First-principles data

PBEsol gives AlGaAsSb (#160) (+0.8% biaxial strain in the (0001) plane) (remark: without LO-TO splitting) a maximum zone-center phonon frequency (no LO-TO splitting) of 348 cm-1. r2SCAN predicts that Al2PAs (#156) (-0.75% biaxial strain in the (0001) plane) has a relative change in the (0001) interplanar spacing of 0.376 %. Experiment gives unstrained SiC (51-layer polytype, R3m) a volume of 10.34 Å³/atom (diffraction). GFN1-xTB (tight binding) predicts that silicon carbide (SiC) (#187) (-2% uniaxial strain along [1-100]) has a volume of 15.8 Å³/atom. rev-vdW-DF2 predicts that Sn3Ge5Se7Te (Pm) (+5.4% shear strain between [100] and [010]) has a hole effective mass (harmonic mean over directions) of 0.369 m₀, a strain energy per atom of 8.898 meV/atom and a shear component of the stress tensor of 2.045 GPa. PBE predicts that Ta3Ge (#223) (on the lattice of V3Ge) has a N(E) within ~0.2 eV of EF of 0.909 states/eV per atom. PBE predicts that tin (Sn) (#74) (-1.5% biaxial strain in the (001) plane) (remark: doubtful) has a strain energy per atom of 4.423 meV/atom. LDA predicts that InGaN2 (P3m1) (+1% biaxial strain in the (10-10) plane) has a volume of 13.3 Å³/atom. LDA predicts that Ag6TeSe5 (#156) has a N(E) within ~0.4 eV of EF of 0.338 states/eV per atom. PBE+U gives Tl9GdSe2Te4 (#87) a formation enthalpy of -0.68 eV/atom. rVV10 gives WMoTe4 (P-6m2) a formation enthalpy of -0.08 eV/atom. r2SCAN gives Ni3Co2Si10 (#71) (+3% uniaxial strain along [100], other dimensions held) a strain energy per atom of 10.51 meV/atom and a σ_uniaxial (tensile > 0) of 8.727 GPa. When MnCr2O4 (Fd-3m) is measured, the volume is 10.72 Å³/atom (diffraction). rigid-ion Morse (force field) gives MnCr2O4 (Fd-3m) a volume of 11.0 Å³/atom.